Calculated properties

baddeleyite-type NbNO by HSE06@PBE => calculated band gap 3.1 eV [experimental value: NbNO (P21/c): optical gap 2.1 eV (at an unstated temperature, on a film)]
SnSi₂O₆ (#21) by HSE06@PBE => calculated band gap 5.2 eV